Calculated properties

At the HSE06 hybrid DFT level, an ordered Cs0.4Li0.6Br(010) slab (space group C2/m) (6.5 Å film) shows a mean distance to the closest neighbouring atom of 2.680 angstrom, a slab thickness between the outermost nuclei of 4.771 angstrom and a shortest interatomic distance of 2.378 angstrom. According to DFT (PBEsol), a slab model of the (11-20) surface of Ir1 Rh1 Si2 Zn4 (about 8 Å thick) has a D(E) averaged from about 0.2 eV below to about 0.2 eV above EF of 0.308 states/eV per atom. At the DFT (PBEsol) level, silver incorporated on the ruthenium sublattice in CsCl-type RuSi (1 in 16) shows an energy of substitution of 3.71 eV. According to DFT-LDA, Al6 Co1 Rh2 Ru3 (space group C2/m) (remark: doubtful: the average over energy may be far from the value at the Fermi level itself, and can even change the other way) has a D(E) averaged from about 0.4 eV below to about 0.4 eV above EF of 0.503 states/eV per atom. According to PET-OMat-S (machine-learned potential), ordered MnFe2Mg0.5Zn0.5N (space group I4/mmm) has a bulk modulus K of 72 GPa. According to TASK, ordered IrBiTe0.75S0.25 (space group R3) has a theoretical Eg of 0.36 eV. According to DD-RSH-CAM, tin incorporated on the gallium sublattice in Ga1 S6 Y3 (space group Cmc21) (1 in 4) has a theoretical maximum gap around the Fermi energy of 1.485 eV, a theoretical energy gap between occupied and unoccupied states of 1.192 eV, a net magnetic moment of the simulation cell (spin only) of 1 μ_B and a largest on-site spin moment of 0.222 μ_B. When undoped Ga1 S6 Y3 (Cmc21) is measured, the band gap is 2.88 eV (powder, optical absorption edge). At the DFT (PBEsol) level, NiCu2Si (space group I-4m2) shows a wavenumber of the lowest-lying optical phonon at the Brillouin zone centre (negative if imaginary) of 145.3 cm-1. According to r2SCAN meta-GGA, zinc incorporated on the platinum sublattice (next to 4 Co and 8 Pt) in Co1 Pt3 (space group Pmmm) (16.7% Zn) (remark: doubtful) has a length of lattice vector b of 3.827 angstrom and a c-axis lattice parameter of 5.473 angstrom. According to DFT-LDA, an Al6 Mn1 Si2(10-10) slab (space group P-62m) (5.9 Å film) (remark: doubtful: it includes the strain energy of another functional's geometry) has a specific surface energy of 1.14 J m⁻². At the DFT (PBEsol) level, Ca3Mg4Ge4 (space group C2/m) shows a D(E) averaged from about 0.4 eV below to about 0.4 eV above EF of 0.181 states/eV per atom. At the r2SCAN+SOC level, Cu1 Ir1 Pd1 Ti1 (space group F-43m) (remark: doubtful: it includes the strain energy of another functional's geometry) shows an E_f of -0.52 eV/atom. At the MACE-MPA-0 (machine-learned potential) level, a Cr2 Ta1 W1(110) slab (space group Fm-3m) (4.3 Å film) shows a specific surface energy of 2.44 J m⁻². According to MACE-MPA-0 (machine-learned potential), O2 Sc2 Sn1 (space group I4/mmm) has a wavenumber of the lowest-lying optical phonon at the Brillouin zone centre (negative if imaginary) of 57.94 cm-1. At the PBEsol+D3(BJ) level, Au1 Ca1 P1 Sr1 (space group Cm) shows a mixing enthalpy with respect to R3m Sr2AuP and R3m Ca2AuP of 8.187 meV atom⁻¹. According to HSE12, Cl1 Hf1 Se2 Tl1 (space group P21/m) has a theoretical Eg of 2.02 eV. According to MACE-MPA-0 (machine-learned potential), tungsten incorporated on the bismuth sublattice in Bi2 Pd3 S2 (space group I213) (1 in 8) has an energy of substitution of 3.30 eV. According to evGW0@r2SCAN, a neutral zinc-on-beryllium antisite in Be1 Se2 Zn1 (space group Pmc21) (32-atom cell) has a theoretical maximum gap around the Fermi energy of 3.810 eV and a theoretical energy gap between occupied and unoccupied states of 3.810 eV. According to DFT (PBEsol), ruthenium incorporated on the zinc sublattice in sphalerite ZnSe (1 in 16) (remark: doubtful: a missing or small moment may come from starting with too little spin, or none) has a net magnetic moment of the simulation cell (spin only) of 2 μ_B and a largest on-site spin moment of 1.146 μ_B. According to r2SCAN meta-GGA, a neutral zinc vacancy in ordered Cd0.5Zn1.5SnO4 (space group R-3m) (28-atom cell) has an average outward breathing displacement of the defect's nearest neighbours of 0.129 angstrom and a maximum atomic displacement in the host lattice of 0.160 angstrom. According to DFT-LDA, a neutral In-on-Pd antisite (site 4 of 4) in Pd9In2Sb (space group P4/mmm) (24-atom cell, from the pure elements) (remark: doubtful: it includes the strain energy of another functional's geometry) has a formation enthalpy of -0.63 eV. At the r2SCAN meta-GGA level, Sn2 Ta1 (space group P3212) shows an a-axis lattice constant of 5.369 angstrom and a c-axis lattice parameter of 7.408 angstrom. At the rVV10 level, a nanosheet of Ag1 Cr1 P2 S6 (space group P2/c) (1 layer) (remark: not the ground state) shows an E_vac − E_CBM of 5.18 eV. At the DFT (PBEsol) level, a neutral aluminum vacancy (site 2 of 4) in Ag2 Al9 Ti1 (space group P4/mmm) (48-atom cell) shows a D(E) averaged from about 0.4 eV below to about 0.4 eV above EF of 0.425 states/eV per atom.